Calculated properties

Crystal & Space group & System & Theory & Remark & Result & experiment \\
\hline
Ti2CuPd5 & I4/mmm & -1.2% biaxial strain in the (001) plane & r2SCAN & - & lowest zone-center optical phonon frequency (negative if imaginary) 85.60 cm^-1 & - \\
Na$_{2}$MgH$_{4}$ & I4/mmm, no. 139 & - & r2SCAN & - & ΔE$_{f}$ -0.29 eV/atom & - \\
PtAu$_{2}$Cu$_{9}$ & P$\bar{3}$m1, no. 164 & - & BLYP & - & ΔE$_{f}$ -0.09 eV/atom & - \\
Hf2CrN & P-3m1 & - & PBEsol & - & cell parameter a 3.111 Å; length of lattice vector c 13.96 Å; calculated density 12.01 g/cm^3; avg. NN distance r$_{NN}$ 2.380 Å & - \\
V2Cu5Pd & C222 & - & PBEsol & not the ground state & volume 12.3 Å^3/atom & - \\
Ta5Sn & Cmmm & - & PBEsol & without LO-TO splitting & highest phonon wavenumber at q = 0 (without LO–TO splitting) 212 cm^-1 & - \\
TiZr2 & P6/mmm & - & HSE06 & - & lowest zone-center optical phonon frequency (negative if imaginary) 112.4 cm^-1 & - \\
wurtzite BeO & P6$_{3}$mc, no. 186 & uniaxially strained by -1% along [1$\bar{1}$00] & LDA & - & computed VBM–CBM gap 7.70 eV & unstrained BeO (wurtzite, P63mc): band gap 10.6 eV \\
CaInAlTe$_{4}$ & P4/nbm, no. 125 & - & r2SCAN & - & calculated density 4.851 g/cm^3; avg. NN distance r$_{NN}$ 2.776 Å; cell parameter a 8.199 Å; length of lattice vector c 7.050 Å; mean bond length at the Ca site for 8-fold coordination 3.419 Å & - \\
ZnGaAlSe$_{3}$Te & P1, no. 1 & - & r2SCAN & - & cell parameter a 5.686 Å; lattice parameter b 5.711 Å; length of lattice vector c 6.802 Å; calculated density 4.818 g/cm^3; avg. NN distance r$_{NN}$ 2.450 Å & - \\
K2HfTeO6 & Fm-3m & +2.4% uniaxial strain along [001], other dimensions held & HSE06 & - & computed VBM–CBM gap 4.06 eV & - \\
YAlCO & R$\bar{3}$m, no. 166 & - & r2SCAN & - & hole conductivity effective mass (directional harmonic mean) 0.407 mₑ & - \\
Si$_{5}$CGe$_{4}$ & R3m, no. 160 & uniaxially strained by -1% along [0001] & SevenNet-l3i5 (machine-learned potential) & - & E$_{strained}$ − E$_{unstrained}$ 0.877 meV atom⁻¹; σ (uniaxial, tension positive) -1.435 GPa & - \\
Rh & I4/mmm, no. 139 & - & LDA & - & computed VBM–CBM gap 0.00 eV & Rh (phase not stated): band gap 0 eV (a metal, no gap) \\
ZrNbCN & P4/mmm, no. 123 & - & MACE-MPA-0 (machine-learned potential) & - & ΔE$_{f}$ -1.14 eV/atom & - \\
RuZn$_{2}$ & P4/mmm, no. 123 & - & PBEsol+SOC & doubtful & density of states N(E) averaged over approximately E$_{F}$ ± 0.2 eV 0.644 states/eV per atom & - \\
Lu$_{2}$Sc$_{4}$TaO$_{12}$ & P1, no. 1 & - & MACE-MPA-0 (machine-learned potential) & - & transverse elastic wave velocity in the polycrystal 3.274 km/s; Debye temperature from elastic constants 473.5 K & - \\
La$_{4}$Sc$_{4}$SeS & C2/m, no. 12 & using the La$_{4}$Al$_{4}$SeS cell parameters & HISS+SOC & - & density of states N(E) averaged over approximately E$_{F}$ ± 0.2 eV 0.629 states/eV per atom & - \\
CsRb$_{4}$Cl$_{5}$ & Immm, no. 71 & - & mTASK & - & computed E$_{g}$ (direct) 9.404 eV & - \\
SnSb3 & Pmm2 & - & BEEF-vdW & - & density of states N(E) averaged over approximately E$_{F}$ ± 0.4 eV 0.459 states/eV per atom & - \\
W$_{3}$MoRh$_{2}$ & Fmm2, no. 42 & - & PBEsol & - & bulk modulus B$_{0}$ 298 GPa & - \\
Ru$_{3}$Rh$_{2}$Pt & P3m1, no. 156 & - & MS2 & - & density of states N(E) averaged over approximately E$_{F}$ ± 0.2 eV 1.071 states/eV per atom & - \\
In2Se & P-3m1 & -1% biaxial strain in the (11-20) plane & MACE-MPA-0 (machine-learned potential) & - & E$_{strained}$ − E$_{unstrained}$ 0.960 meV atom⁻¹; ⟨σ$_{∥}$⟩ (tension positive) -0.545 GPa & - \\
Bi4AlIn3 & Pm & with the lattice vectors of In3AlSb4 & PBEsol & without LO-TO splitting & highest phonon wavenumber at q = 0 (without LO–TO splitting) 310 cm^-1 & - \\